- beta-GeSe₂(012) surface [P2₁/c], top layer Se (out of GeSe), then Ge, 2 Se (out of GeSe₃), 2 Se, Se, 2 Ge, GeSe (out of GeSe₃), Se, GeSe₂, Ge (out of GeSe) and Se: r2SCAN+rVV10 outer atoms move out from slab middle (Se) 0.03 Å
- antiperovskite Sr₃SnO, V_Sr defect, in the growth that favours it most: r2SCAN+rVV10 with HSE06 band edges formation energy with Fermi level at valence band top (charge 0) 0.54 eV, formation energy with Fermi level at valence band top (charge -1) 0.54 eV, formation energy with Fermi level at valence band top (charge -2) 0.55 eV
- Y₃BiO₇(001) surface [P1̄], top layer a half-occupied layer of Bi, then O, from the bulk band edges: hybrid DFT (HSE06) ionization energy 6.4 eV
- SrPdPt(011) surface [Imma], top layer Pd, then Sr and, on the other side, top layer Sr, then PdPt₂: DFT (r2SCAN) mean surface energy 1.09 J/m², mean tensile surface stress averaged over directions 2.6 N/m
- RbTi2Br9 [P2/c], interstitial Br, in equilibrium with the phases into which the crystal would decompose: r2SCAN+rVV10 with HSE06 band edges formation energy with Fermi level in mid gap 2.20 eV
- InTe [P6̄m2]: hybrid DFT (HSE06) computed layer band gap 2.33 eV
- Zr₂Pt₂GaBi(101) surface [I4̄2d], top layer Pt, then ZrBi and, on the other side, top layer ZrBi, then Pt: DFT (r2SCAN) mean surface energy 1.61 J/m², filled surface states above valence top 0.27 eV, empty surface states below conduction bottom 0.54 eV, mean tensile surface stress averaged over directions 1.9 N/m
- CdS [R3m], (10-14) surface, ending in Cd over S, from the bulk band edges: hybrid DFT (HSE06) electron affinity 4.8 eV; vs experimental value: CdS (P63mc): electron affinity 4.8 eV (single crystal, photoemission)
- Zn₂GeSiN₄ [I4̄], V_N defect: r2SCAN with HSE06 band edges transition level above valence band (0/-1) 3.57 eV, transition level below conduction band (0/-1) 0.43 eV
- wurtzite ZnO [P63mc], Au on Zn's site, in the growth that favours it most: r2SCAN with HSE06 band edges formation energy with Fermi level at valence band top (charge 0) 2.90 eV, formation energy with Fermi level at valence band top (charge -1) 4.54 eV
- Al5O6(BO3) [Cmc21], (110) surface, ending in B over O, from the bulk band edges: DFT (r2SCAN) electron affinity 2.8 eV
- Sr₂NbN₃ [C2/c], La_Sr defect, site 8f at 0.23 0.12 0.42, in the growth that favours it most: r2SCAN with HSE06 band edges formation energy with Fermi level at valence band top (charge +1) -2.41 eV, formation energy with Fermi level at valence band top (charge -1) 3.48 eV